Simulation summary

At the an NMR calculation (GIPAW in r2SCAN-L) level, Li2Be5P4 [No. 111] (element: P) shows a largest span of ³¹P's shielding of 102 ppm.
At the PBEsol, with HSE06's band energies level, 3C-SiC [No. 216] (remark: not converged) shows a momentum relaxation time of holes of 72 fs, a hole mobility from full matrix elements, along the best axis of 170 cm²/(V s), a weighted hole mobility, the mobility times the density-of-states mass to the power 3/2 of 810 cm²/(V s) and an ambipolar mobility of 318 cm²/(V s).
At the PBEsol level, CoPt [No. 141] shows a phonon-limited resistivity at 300 K along the best direction of 6.03 μΩ cm, a mean spin polarisation of a current that phonons alone scatter of 68 %, a size of the mean spin polarisation of a current that phonons alone scatter of 68 % and a largest spin polarisation along any direction of a current that phonons alone scatter of 74 %.
At the r2SCAN with independent particles and HSE06's gap, at long wavelengths level, Ge2O3Se [No. 5] shows a long-wave birefringence by independent particles of 0.293 and a long-wave refractive index by independent particles of 1.91.
According to r2SCAN, for the best-conducting or the mean polarisation, Na5Sb [No. 59] (remark: above a zero of ε1 at 0.66 eV that is too damped to count) has an energy of the lowest plasmon for the best-conducting or the mean polarisation of 8.55 eV.
At the r2SCAN+rVV10, from the Fermi surface level, KBa3Hg2Sb2O12 [Pn-3m] shows a mean plasma frequency of 2.68 eV.
According to anisotropic Eliashberg theory in r2SCAN, Cu3GeSe4 [No. 121] has a superconducting temperature by anisotropic Eliashberg theory in r2SCAN of 0.0 K.
According to r2SCAN, Ti8N7 [Fm-3m] has a shear modulus of 151 GPa and a Young's modulus of 381 GPa.
At the r2SCAN level, LuCuZnAs2 [No. 156] (temperature: 900, carriers: electrons, doping: 19) shows a rate at which polar phonons scatter electrons in the pure crystal at 900 K of 111.4 per ps, an electrons' deformation potential of 2.3 eV, an electronic permittivity, as AMSET was given it of 16.4, a static permittivity, as AMSET was given it of 26.8, a polar phonon's effective energy of 24 meV and a longitudinal modulus, as AMSET was given it of 144 GPa.
At the r2SCAN+rVV10 level, K2Te3 [No. 62] shows a formation energy of -0.9 eV/atom.
At the Boltzmann equation in PET-MAD, on a structure that the potential relaxed and DFT didn't level, Zn2W3O8 [P213] (temperature: 300, grain: 50) shows a mean lattice thermal conductivity in grains of 50 nm at 300 K by the Boltzmann equation in a learned potential of 2.48 W/(m K).
At the rev-vdW-DF2 level, CS2 [Cmce] shows a formation energy of 0.3 eV/atom.
At the HSE06 level, AgZn2O(BO3) [Pbca] shows a formation energy of -1.5 eV/atom.
According to Boltzmann equation in the hybrid HSE06, Cu3ScO6 [No. 65] (remark: without scattering by spins, k-mesh untested) has a ratio of the best direction's lattice thermal conductivity to the worst's at 300 K by the Boltzmann equation in HSE06 of 1.14, a lattice thermal conductivity in its worst direction at 300 K by the Boltzmann equation in HSE06 of 9.89 W/(m K) and a mean lattice thermal conductivity in HSE06 at 300 K of 10.7 W/(m K).
According to r2SCAN+U, Cs3NiO3 [No. 2] has a shear modulus of 10 GPa and a Young's modulus of 25 GPa.
At the r2SCAN level, Ca3Al2Sb4 [No. 15] shows a computed band gap of 0.8 eV.
At the r2SCAN+U level, Li6CuB4O10 [P-1] (remark: the magnetic order is undecided) shows a largest atomic moment of 0.71 μB, a magnetisation of 0.06 T and a lead of parallel spins over the best other order of 0.0 meV per magnetic atom.
According to r2SCAN, ordered Ba0.5Sr0.5YAlTiO6 [No. 8] has a computed band gap of 2.6 eV.
At the r2SCANh level, NaY2MgIrH12 [R3m] shows a computed band gap of 3.4 eV.
At the the Bethe-Salpeter equation (on r2SCAN's bands) level, SnO2 [No. 132] shows a binding energy of the lowest singlet exciton by the Bethe-Salpeter equation of 0.299 eV, a height of the lowest singlet exciton above the lowest triplet of 102.6 meV, a best-polarised oscillator strength of the first bright exciton of 1.3 per nm³, a total oscillator strength of the first bright exciton of 0.89 per nm³, a separation of the lowest singlet from the first that isn't dark of 0.000 meV and a height of the first bright exciton above the lowest singlet of 0.000 meV. In the lab, SnO2 (P42/mnm) shows an exciton binding of 0.03 eV (from the exciton spectra).
According to r2SCAN, NaAlSi6O(CN2)4N6 [No. 4] has a net magnetic moment of 0.0 μB/atom.
At the HSE06 with spin-orbit coupling level, LaBe2B2O6F [No. 31] shows a computed band gap of 7.1 eV.
At the a learned potential, on a structure that the potential relaxed and DFT didn't level, Pt2Te [No. 164] shows a volume by a learned potential, on a structure that it relaxed and DFT didn't of 19.07 Å³ per atom, a formation energy by a learned potential, on a structure that it relaxed and DFT didn't of -0.054 eV per atom and an energy above rivals by a learned potential, on a structure that it relaxed and DFT didn't of 163 meV per atom.
At the time-dependent LDA level, LiAl5S8 [No. 81] shows a main peak of electron energy loss by TDDFT of 18.4 eV.
According to r2SCAN, Hf4Si3AsTe4 [No. 111] has a formation energy of -0.8 eV/atom.
At the r2SCAN level, Sr3Al2Si3O12 [No. 230] shows a volume of 11 Å³/atom. In the lab, Sr3Al2Si3O12 (Ia-3d) shows a volume of 10.96 Å³/atom (diffraction).
According to r2SCAN+rVV10, ordered Ga0.5Al0.5Te [No. 160] (temperature: 300) has a lattice thermal conductivity in its best direction at 300 K by the Boltzmann equation in r2SCAN of 18.87 W/(m K), a mean lattice thermal conductivity with one isotope of each element at 300 K by the Boltzmann equation in r2SCAN of 13.87 W/(m K), a share of the heat-carrying phonons' scattering that is by four-phonon collisions at 300 K by the Boltzmann equation in r2SCAN of 10.9 %, a free path beyond which half of the heat is carried at 300 K by the Boltzmann equation in r2SCAN of 103.9 nm, a lattice thermal conductivity along a at 300 K by the Boltzmann equation in r2SCAN of 18.87 W/(m K) and a lattice thermal conductivity along b at 300 K by the Boltzmann equation in r2SCAN of 18.87 W/(m K).
At the r2SCAN level, NaBiSiS4 [No. 126] (remark: without LO-TO splitting) shows a highest zone-center phonon frequency of 538 cm-1.
At the r2SCANh level, Mg2Ga2(CN2)5 [C2/m] shows a computed band gap of 2.9 eV.
At the a thermal average over PBEsol's bands (fitted to HSE06's) level, Cs3NdSb2O6 [P-3m1] shows an electrons' conductivity mass on HSE06's bands of 1.585 mₑ.
According to r2SCAN, FeInSn2O6 [No. 146] has a largest atomic moment of 3.29 μB, a magnetisation of 0.35 T, a size of the spin polarisation at Fermi level of 62 % and a lead of parallel spins over the best other order of 7 meV per magnetic atom.
According to r2SCAN, monoclinic Ni3Se4 has a volume of 17 Å³/atom. Experiment gives it a volume of 16.79 Å³/atom (diffraction).